Computed values

Within r2SCAN-L, Zn2CdHgS3Se (Amm2) is found to have a volume of 23.5 Å³ per atom.

As measured, TlPF6 (Pa-3) has a volume of 15.64 Å³/atom (diffraction). Within r2SCAN, TlPF6 (R-3) is found to have a volume of 14.4 Å³ per atom.

ordered MgS0.8Se0.2 (R3m) was studied in PBEsol, where its volume equals 23.2 Å³ per atom.

WIr4Al3 (P4/mmm) was studied in HSE12+SOC, where its volume equals 13.5 Å³ per atom.